Calculated properties

We ran r2SCAN on AuClNa₂ (Fm-3m, #225) and found that its volume per atom is 22.4 Å3/atom.

When PdSn2 (Fm-3m) is calculated with revTPSS, the volume per atom is 22.3 Å3/atom. When PdSn2 (I41/acd) is measured, the volume is 21.37 Å³/atom (diffraction).

When AlAs₃Ga₂InSb (Amm2, #38) is calculated with OFR2, the volume per atom is 25.3 Å3/atom.

We ran PBEsol on CuInW2O8 (C2/c) and found that its volume per atom is 11.5 Å3/atom. Experimentally, CuInW2O8 (C2/c) has a volume of 11.68 Å³/atom (diffraction).

We ran PBEsol on Tl2SiSe3 (P-1) and found that its volume per atom is 27.9 Å3/atom.

We ran PET-MAD-S 1.6 (machine-learned potential) on MgAg2SiSe4 (I-4) and found that its volume per atom is 25.1 Å3/atom.

We ran PBEsol on AlFS (P4/nmm, #129) and found that its volume per atom is 13.3 Å3/atom.

When AgKMgS₂ (P2/c, #13) is calculated with r2SCAN, the volume per atom is 25.5 Å3/atom.